Simulation summary

compound & symmetry & theory & calculated energy gap [eV] & lab value \\
\hline
Cs$_2$Ti(TeO$_3$)$_3$ & P6$_3$/m & DD-r2SCANH with spin-orbit coupling & 5.36 & - \\
Ni$_3$VS$_4$ & C2/m & r²SCAN & 0.00 & - \\
NaUS$_2$ & R$\bar{3}$m & PBE & 0.00 & - \\
CsRb$_3$Br$_6$ & I4mm & r2SCAN+rVV10 & 2.49 & - \\
Ca$_4$FeO$_5$ & R$\bar{3}$m & r2SCAN+rVV10 & 0.97 & - \\
CdInBr$_3$ & Cmcm & HSE06 & 3.18 & - \\
NaYO2 & C2/c & r²SCAN & 5.07 & - \\
potassium beryllium fluoroborate & R$\bar{3}$c & HSE06 & 8.13 & KBe2(BO3)F2 (R32): optical gap 8.43 eV (UV absorption edge) \\
CuCdI$_3$ & P$\bar{3}$m1 & HSE06 & 1.09 & - \\
Li$_{11}$Fe$_2$N$_7$ & C2 & r²SCAN & 0.61 & - \\
strontium iodide & P$\bar{3}$m1 & HSE06 & 4.58 & - \\
tetragonal PtTl2Cl4 & P4/mmm, #123 & HSE06 & 2.56 & - \\